Calculated properties

compound, space group, case, theory, remark, result, measured
ScBeB(11-22) surface, P6_3/mmc, -, r2SCAN, -, surface formation energy 2.20 J/m2, -
Li4GeO4, P-42_1c, -, r2SCAN, -, average volume per atom 9.2 Å³ per atom, Li4GeO4 (Cmcm): volume = 9.60 Å³/atom (diffraction)
Cs2NiSe2, P-1, -, r2SCAN+rVV10, -, total magnetic moment per atom 0.00 μB/atom, -
Cs8Co2S6Br3, P1, -, r2SCAN+rVV10, -, ρ 4.00 g/cm3; energy above the convex hull of competing phases 63 meV atom⁻¹; E_coh 3.36 eV atom⁻¹, -
K4BeAs2, R-3m, -, r2SCAN, -, total magnetic moment per atom 0.00 μB/atom, -
Rb3Mg2F7, I4/mmm, -, PBE0, -, total magnetic moment per atom 0.00 μB/atom, -
Li11Mn5SbO18, C2, -, r2SCAN+U, the magnetic order is undecided, total magnetic moment per atom 0.43 μB/atom, -
CaSO3, P21/m, -, PBE, -, total magnetic moment per atom 0.00 μB/atom, -
KGaSn2S6, P1, -, r2SCAN, -, total magnetic moment per atom 0.00 μB/atom, -
cubic K3ScF6, -, -, r2SCAN+rVV10, -, average volume per atom 17.6 Å³ per atom, -
ZrTiN2Cl2, P21/m, -, HSE06, -, computed band-gap energy 2.24 eV, -
NiSnAs, Pmn2_1, -, r2SCAN, -, average volume per atom 18.3 Å³ per atom, -
BaMnCu3Ge3, P4/nmm, -, r2SCAN+rVV10, -, ρ 6.84 g/cm3; energy above the convex hull of competing phases 95 meV atom⁻¹; E_coh 3.99 eV atom⁻¹; density of states at the Fermi energy 0.34 per eV per atom, -
Cs2TlGaF6, Fm-3m, -, PBEsol, -, heat of formation -2.60 eV atom⁻¹, -
BaLaRh4Si4, Cmmm, -, r2SCAN, -, average volume per atom 18.9 Å³ per atom, -
Ba2ZnS3, C2/m, -, r2SCAN, -, heat of formation -1.88 eV atom⁻¹, -
Ni11Ge2Te4, P4mm, -, r2SCAN+rVV10, the magnetic order is undecided, total magnetic moment per atom 0.02 μB/atom, -
LiTiF4, I-4m2, -, r2SCAN, -, average volume per atom 12.3 Å³ per atom, -
Ni2PtGe, I4/mcm, -, r2SCAN, -, total magnetic moment per atom 0.00 μB/atom, -
SrPb2(PF6)F5, P1, "gap: HSE06, wavelength: 589, thickness: 500", "r2SCAN+rVV10 with independent particles and HSE06's gap, where absorption reaches 1 per μm", "by direct transitions alone, 0.34 eV above the indirect gap", absorption onset (α = 1 μm⁻¹) 6.55 eV, -
Eu2BeGe3, P6/mmm, -, r2SCAN, -, modulus of rigidity (G) 52.9 GPa; elastic modulus 125 GPa, -
ordered Rb0.5K1.5S, P4mm, -, G0W0@r2SCAN, -, smallest vertical quasi-particle gap at the G₀W₀ level with an r²SCAN reference 4.12 eV; difference between the direct and fundamental band gaps (G0W0 from r2SCAN) 0.00 eV, -
Sr2YNbO6, P2_1/c, -, r2SCAN, -, average volume per atom 14.1 Å³ per atom, "volume = 14.05 Å³/atom (293 K, diffraction)"
(C8H12N2)(Br2), Immm, -, r2SCAN+D4, -, computed direct band gap 2.64 eV, -